| crystal | space group | system | expt. | theory | remark | result |
|---|---|---|---|---|---|---|
| TiMoCN | R3m | at 9 GPa | - | r²SCAN | - | DOS within ~0.2 eV of E<sub>F</sub> 0.354 states/eV per atom; average Fermi velocity 5.704 10⁵ m/s |
| Cs<sub>2</sub>Cu<sub>2</sub>ZrTe<sub>4</sub> | C222, orthorhombic | - | - | HSE06 | - | formation energy -0.9 eV per atom |
| MgV<sub>2</sub>TaO<sub>6</sub> | R3, rhombohedral | - | - | PBEsol | - | formation energy -2.5 eV per atom |
| Au4Ga3Pb3 | P3m1 | - | - | PBEsol | - | incompressibility 75 GPa |
| AuAgPd<sub>2</sub>In<sub>2</sub> | P3m1, trigonal | - | - | r²SCAN | - | D<sub>calc</sub> 11.81 g/cm3; mean nearest-neighbour (NN) spacing 2.793 Å; unit cell dimension a 4.603 Å; lattice parameter c 5.727 Å; mean distance between the Pd site and its first-shell neighbors 2.943 Å |
| rhombohedral lanthanum ferrite | - | uniaxial [11-20] strain of +1% | - | LDA | doubtful: the cells may differ in a second way, such as a distortion that only some of them made, so their differences needn't come from the stated change | DOS within ~0.2 eV of E<sub>F</sub> 0.473 states/eV per atom; spin polarisation of the electronic states near the Fermi level -49.06 % |
| Sc2V2O7 | C2/m | spins ferromagnetic | - | SCAN | - | magnetic moment 0.2 μB per atom |
| C<sub>6</sub>H<sub>4</sub>N<sub>2</sub>Se | P2<sub>1</sub>/c, monoclinic | external pressure of 6 GPa | - | rVV10 | - | min. optical phonon freq. at Γ (imag. as negative) 43.68 cm-1 |
| Ba2CuCl6 | I4/mmm | - | - | LDA | - | average volume per atom 23 Å^3/atom |
| Cs<sub>2</sub>SiS<sub>3</sub> | C2/m, monoclinic | uniaxial ε_[100] = +3%, ε<sub>⊥</sub> = 0 | - | EV93 | - | calculated band gap 3.4 eV |
| CsCl-type ruthenium aluminide | - | applied [001]–[110] shear of +4.5% | - | PET-MAD-S 1.6 (machine-learned potential) | - | E<sub>strain</sub> 10.64 meV per atom; τ<sub>shear</sub> 5.701 GPa |
| epsilon-cobalt | P4<sub>1</sub>32, cubic | -2.4% (001) biaxial strain | unstrained Co (P63/mmc): saturation moment per atom 1.72 μB (single crystal, Magnetization curves down to 2.4 K) | r²SCAN | - | magnetic moment 1.8 μB per atom |
| Co<sub>4</sub>Pt<sub>5</sub>Cd | P4/mmm, tetragonal | - | - | PBEsol+DMFT | - | max. long-lived d moment (PM state) 1.390 Bohr magnetons; largest instantaneous d-shell moment m<sub>inst</sub> 1.842 Bohr magnetons; effective mass enhancement 3.029 |
| monoclinic Cu<sub>2</sub>SiS<sub>3</sub> | Cc, monoclinic | +3% (001) biaxial strain | - | r²SCAN | - | m<sub>h</sub>* (harmonic average over directions) 1.037 m₀; E<sub>strain</sub> 16.50 meV per atom; average in-plane stress (tensile positive) 4.831 GPa |
| Os<sub>4</sub>Ni<sub>5</sub> | I4/mmm, tetragonal | - | - | r²SCAN | - | average volume per atom 12 Å^3/atom |
| CsNpAgS<sub>3</sub> | Cmcm, orthorhombic | - | - | PBEsol | - | DOS within ~0.4 eV of E<sub>F</sub> 0.993 states/eV per atom; spin polarisation of the electronic states near the Fermi level 100 %; largest on-site spin moment 2.975 Bohr magnetons |
| M'-yttrium tantalate | - | applied [010]–[001] shear of +1.2% | - | optB88-vdW | - | electron band mass 1.71 m₀ |
| ScOs<sub>2</sub> | Fd-3m, cubic | - | - | MACE-MPA-0 (machine-learned potential) | - | formation energy -0.3 eV per atom |
| NiCu5 | R32 | - | - | HSE06 | - | DOS within ~0.2 eV of E<sub>F</sub> 0.284 states/eV per atom |
| ZrPdGa | P6<sub>3</sub>/mmc, hexagonal | - | - | r²SCAN | - | average volume per atom 17 Å^3/atom |
| Zn₄RbAs₃ | P4/mmm | on the lattice of KZn4As3 | unstrained Zn4RbAs3 (P4/mmm): band gap 0.58 eV (polycrystal, Arrhenius fit of intrinsic resistivity above 595 K) | HSE06 | - | calculated minimum direct band gap 0.691 eV |
| Ca2Ni6SnC | R-3m | - | - | PBEsol | - | average volume per atom 15 Å^3/atom |
| 2H-ScCuO<sub>2</sub> | P6<sub>3</sub>/mmc, hexagonal | applied [1-100]–[11-20] shear of +1.2% | unstrained ScCuO2 (phase not stated): optical gap 3.3 eV | GLLB-SC | - | calculated band gap 4.4 eV |
| La<sub>3</sub>YBiSb<sub>3</sub> | Amm2, orthorhombic | - | - | PBEsol | - | formation energy -1.2 eV per atom |